PBE gives tetragonal ordered Hf0.25Zr0.25Ti0.5O2 in I-4 (biaxial ε∥ = +1%, (001) plane) a volume of 11.0 Å³ per atom.
PET-MAD-S 1.6 (machine-learned potential) gives cubic LiPtIn2 intermetallic in Fm-3m a longitudinal speed of sound in a polycrystal of 3.579 km/s, a transverse speed of sound in a polycrystal of 1.806 km/s and an elastic Debye temperature of 232.2 K.
PBEsol predicts that body-centered cubic niobium metal (P = 4 GPa) has a density of states within about 0.2 eV of the Fermi level of 1.456 states/eV per atom and a mean Fermi velocity of 5.824 10⁵ m/s.
MACE-MPA-0 (machine-learned potential) gives PtNi3Al4 in P4/mmm (+2.4% biaxial strain in the (001) plane) a volume of 12.8 Å³ per atom.
Experiment gives AlSb (F-43m) a volume of 28.86 Å³/atom (diffraction). PBE gives wurtzite aluminum antimonide a volume of 30.1 Å³ per atom.
LDA gives a two-dimensional (2D) nanosheet of germanium monosulfide a hole mass (harmonic mean over directions) of 0.185 m_e.
When MoS1.5Se0.5 (alloy, P63/mmc) is measured, the optical gap is 1.79 eV (1 layer, photoluminescence). PBE+D3(BJ) predicts that orthorhombic ordered MoS1.5Se0.5 in Pmm2 has a calculated band gap of 0.73 eV.
LDA gives hexagonal titanium monophosphide in P-6m2 a volume of 14.9 Å³ per atom.
r2SCAN gives GaSnO2 in R-3m (at 7.5 GPa) a density of 7.488 g/cm³, a mean distance to the nearest neighbour of 2.191 Å and a mean distance from the O site to its 6 nearest neighbours of 2.334 Å.
PBEsol gives rhombohedral thallium bismuth selenide in R-3m a volume of 28.6 Å³ per atom.
PBE+D3(BJ) predicts that tetragonal Au2BrF in I4_1md has a bulk modulus of 24 GPa.
SevenNet-l3i5 (machine-learned potential) predicts that tetragonal rubidium lanthanum ruthenium oxide RbLaRu2O6 in P4/mmm has a shear modulus (Hill average) of 63.73 GPa, a Young's modulus (Hill average) of 169.7 GPa, an elastic constant C11 of 270.4 GPa, an elastic constant C12 of 93.63 GPa, an elastic constant C13 of 133.9 GPa and an elastic constant C33 of 249.1 GPa.
PBE predicts that Sc3InN4 in I4/mmm has an energy relative to the C2/m order with 46% unlike pairs of 9.161 meV/atom.
SevenNet-l3i5 (machine-learned potential) gives rhombohedral ordered GeS1.5Te0.5 in R-3m a shear modulus (Hill average) of 17.27 GPa, a Young's modulus (Hill average) of 45.52 GPa, an elastic constant C11 of 61.95 GPa, an elastic constant C12 of 26.52 GPa, an elastic constant C13 of 28.75 GPa and an elastic constant C33 of 88.37 GPa.
PET-OMat-S (machine-learned potential) predicts that tetragonal lanthanum manganese silicide LaMn2Si2 in I4/mmm (biaxial ε∥ = +3%, (001) plane) has an energy relative to the unstrained cell of 13.82 meV/atom and a mean in-plane stress, positive in tension of 4.071 GPa.
PBEsol gives rhombohedral Au2PCl in R3m a formation energy of 0.05 eV per atom.